{"formula": "Sn3Bi2", "sg": "Pn-3m", "case": "+4.5% uniaxial strain along [111]", "xc": "DFT (PBE)", "volume [Å³/atom]": 39.2}
{"formula": "cerussite (lead(II) carbonate)", "case": "+1% biaxial strain in the (001) plane", "xc": "DFT (PBE)", "volume [Å³/atom]": 14.2, "experimental value": "unstrained PbCO3 (Pnma): volume = 13.54 Å³/atom (diffraction)"}
{"formula": "AlBNP", "sg": "P3m1", "xc": "HSEsol", "calculated band gap [eV]": 0.00}
{"formula": "Cd3SSe2", "sg": "Cc", "xc": "DFT (PBE)", "volume [Å³/atom]": 28.5}
{"formula": "CGe2Sn3", "sg": "I-4m2", "case": "+3% uniaxial strain along [110]", "xc": "DFT (PBEsol)", "density of states within about 0.2 eV of the Fermi level [states/eV per atom]": 0.171, "energy relative to the unstrained cell [meV/atom]": 4.552, "uniaxial stress, positive in tension [GPa]": 2.154}
{"formula": "Cd2HgS2Se", "sg": "P3m1", "case": "+1.6% biaxial strain in the (0001) plane", "xc": "HSE06 hybrid DFT", "calculated smallest direct gap [eV]": 0.868}
{"formula": "TaWCrAsP2", "sg": "Cm", "xc": "DFT-LDA", "density of states within about 0.4 eV of the Fermi level [states/eV per atom]": 0.582}
{"formula": "Ge2Mg3O8Zn", "sg": "R-3m", "case": "on the lattice of Mg3ZnSi2O8", "xc": "DFT (PBEsol)", "calculated band gap [eV]": 2.62}